PET-MAD-S 1.6 (machine-learned potential) gives PbSi5N8 (space group No. 6) a bulk modulus of 169 GPa.
SevenNet-0 (machine-learned potential) gives CdAl2Se2Te2 (space group No. 5) a bulk modulus of 27 GPa.
PET-OMat-S (machine-learned potential) predicts that the indium gallium aluminum nitride In2GaAl3N6 (space group No. 8) has a bulk modulus of 159 GPa.
GFN1-xTB (tight binding) gives the zirconium titanium vanadium carbide ZrTi2VC4 (space group No. 47) a bulk modulus of 248 GPa.
DFT-PBEsol predicts that TaWCN (space group No. 25) has a bulk modulus of 384 GPa.
DFT-r2SCAN gives the tungsten germanide WGe2 (space group No. 180) a bulk modulus of 188 GPa.
SevenNet-l3i5 (machine-learned potential) predicts that Ru3Cu3Al2 intermetallic (space group No. 166) has a bulk modulus of 163 GPa.
SevenNet-l3i5 (machine-learned potential) predicts that the lanthanum manganese iron silicide La2MnFeSi2 (space group No. 115) has a bulk modulus of 61 GPa.
DFT-PBEsol gives the magnesium calcium oxide MgCaO2 (space group No. 31) a bulk modulus of 102 GPa.
MACE-MPA-0 (machine-learned potential) gives FeCo2Mn2 (space group I4/mmm) a bulk modulus of 155 GPa.
PET-OMat-S (machine-learned potential) gives ordered Ga0.8Al0.2P0.4Sb0.6 (space group No. 160) a bulk modulus of 53 GPa.
MACE-MPA-0 (machine-learned potential) gives the cesium titanium phosphide CsTi2P2 (space group No. 139) a bulk modulus of 32 GPa.
SevenNet-0 (machine-learned potential) gives Sc2Al2C2Si (space group R3m) a bulk modulus of 110 GPa.
MACE-MPA-0 (machine-learned potential) predicts that SiC (space group P-6m2) has a bulk modulus of 142 GPa. Experimentally, SiC (phase not stated) has a bulk modulus of 214 GPa (ceramic, armour-grade tile, density 3.155 g/cm3, ultrasonic).
r2SCAN+D4 predicts that BiSbSTe2 (space group No. 160) has a bulk modulus of 33 GPa.
rev-vdW-DF2 gives marcasite-type RuSb2 a bulk modulus of 111 GPa.
PET-OMAD-S (machine-learned potential) predicts that the tin platinum sulfide Sn3PtS8 (space group No. 166) has a bulk modulus of 41 GPa.
DFT-PBEsol predicts that ordered InGa0.5Al0.5S3 (space group No. 187) has a bulk modulus of 83 GPa.
GFN1-xTB (tight binding) predicts that the rhenium tungsten molybdenum sulfide ReWMo2S8 (space group No. 187) (remark: doubtful: it relaxed to a cell whose proportions differ from the given one's by over 8%) has a bulk modulus of 57 GPa.
PW91 gives WZ InP a bulk modulus of 61 GPa. Measurements on InP (F-43m) find a bulk modulus of 71 GPa (from measured elastic constants).
PET-OMat-S (machine-learned potential) predicts that CsPbClI2 (space group No. 47) has a bulk modulus of 14 GPa.
DFT-PBE gives Cd2ZnSeTe2 (space group No. 156) a bulk modulus of 41 GPa.
DFT-r2SCAN predicts that LaAg intermetallic (space group No. 221) (on the lattice of LaHg) has a bulk modulus of 41 GPa. In the lab, unstrained LaAg (Pm-3m) shows a bulk modulus of 48.9 GPa (270 K, from measured elastic constants).
PET-OMat-S (machine-learned potential) gives LiNi4Au2Cd intermetallic (space group No. 47) a bulk modulus of 114 GPa.